CNNbW (P3m1, no. 156) by DFT (PBE) => density of states within about 0.2 eV of the Fermi level 0.137 states/eV per atom
MoO6S (Pmn21, no. 31) by rev-vdW-DF2 => volume 14 Å³ per atom; vs experimental value: MoO6S (C2/c): volume 14.02 Å³/atom (diffraction)
AlC4Hf6Si (P-6m2, no. 187) by PET-OMat-S (machine-learned potential) => shear modulus (Hill average) 116.1 GPa, Young's modulus (Hill average) 283.1 GPa, elastic constant C11 324.2 GPa, elastic constant C12 90.76 GPa, elastic constant C13 92.03 GPa, elastic constant C33 317.5 GPa
AgAl2Ni (R3m, no. 160) by PET-OMat-S (machine-learned potential) => shear modulus (Hill average) 39.26 GPa, Young's modulus (Hill average) 104.6 GPa, elastic constant C11 146.9 GPa, elastic constant C12 85.75 GPa, elastic constant C13 69.28 GPa, elastic constant C33 196.3 GPa
Ag2F12HfMo (Cmmm, no. 65), pressure: 3 GPa by rev-vdW-DF2 (remark: doubtful: the gap is so narrow that the bands may be crossed or inverted) => computed smallest direct gap 0.032 eV
Ga5In2P7 (R3m, no. 160) by DFT (PBEsol) => volume 22 Å³ per atom
GeNbO8ScSi (I-4m2, no. 119) by hybrid DFT (HSE06) => computed smallest direct gap 4.951 eV
LaO12Sb5 (R-3m, no. 166), biaxially strained by +2.4% in the (0001) plane, cell otherwise fixed by HSEsol => computed smallest direct gap 4.349 eV
Ca2O6ScV (I4/m, no. 87), biaxially strained by +2% in the (001) plane, cell otherwise fixed by DFT (PBE) => energy relative to the unstrained cell 8.922 meV/atom, mean in-plane stress, positive in tension 6.013 GPa
TaNb5C6 (R32), at 3 GPa by DFT (r2SCAN) => density of states within about 0.4 eV of the Fermi level 0.709 states/eV per atom
BaCdCl2F2 (R-3m, no. 166) by DFT (PBE) (remark: doubtful) => hole mass (harmonic mean over directions) 8.415 m_e
PbHfO3 (P4mm) by hybrid DFT (HSE06) => computed band gap 3.2 eV; vs experimental value: PbHfO3 (perovskite, Pbam): band gap 3.4 eV (optical measurement)
cinnabar-type HgSe (P3221), +1% biaxial strain in the (0001) plane by PBE+D3(BJ) => lattice constant a 4.327 Å, lattice constant c 9.703 Å, density 8.853 g/cm³, mean distance to the nearest neighbour 2.561 Å, shortest distance from Se to its first shell of neighbours 2.561 Å, longest distance from Se to its first shell of neighbours 2.561 Å; vs experimental value: unstrained HgSe (zincblende, F-43m): density 8.27 g/cm³
MoReSe4 (P-6m2, no. 187), pressure: 4.5 GPa by PBE+D3(BJ) => volume 18 Å³ per atom
BiO6RuSc2 (R3, no. 146), biaxially strained by +1.5% in the (0001) plane by MACE-MPA-0 (machine-learned potential) => energy relative to the unstrained cell 3.274 meV/atom, mean in-plane stress, positive in tension 2.719 GPa
AuCl6GaK2 (Fm-3m, no. 225) by DFT (PBEsol) => formation energy -1.2 eV per atom
AgClINa (P4/mmm, no. 123) by PET-MAD-S 1.6 (machine-learned potential) => elastic constant C44 8.24 GPa, Poisson's ratio (Hill average) 0.321, longitudinal speed of sound in a polycrystal 3.206 km/s, transverse speed of sound in a polycrystal 1.646 km/s, elastic Debye temperature 183.8 K
Mg3O4Zn (P4/mmm, no. 123) by WC => shear modulus (Hill average) 109.5 GPa, Young's modulus (Hill average) 269.0 GPa, energy relative to the Pm-3m structure 2.70 meV/atom
Al2AsN (P-4m2, no. 115) by DFT (r2SCAN) => volume 16 Å³ per atom
Nb3VN4 (Pm-3m) by revPBE (remark: doubtful) => spin polarisation near the Fermi level 6.83 %
WNbCo6 (P4/mmm), +3.6% biaxial strain in the (001) plane by PET-MAD-S 1.6 (machine-learned potential) => energy relative to the unstrained cell 35.46 meV/atom, mean in-plane stress, positive in tension 13.01 GPa
CdF4Sr (P4/mmm, no. 123) by DFT (PBEsol) => lowest optical phonon at the zone centre (negative if imaginary) 109.2 cm⁻¹
N2TiW (P4/mmm, no. 123) by revTPSS => density of states within about 0.2 eV of the Fermi level 0.520 states/eV per atom, mean Fermi velocity 6.189 10⁵ m/s
HfZr2VN4 (Pmm2) by DFT (PBE) => lattice constant a 3.180 Å, lattice constant b 4.515 Å, lattice constant c 6.330 Å, density 8.549 g/cm³, mean distance to the nearest neighbour 2.210 Å, shortest distance from Hf to its first shell of neighbours 2.182 Å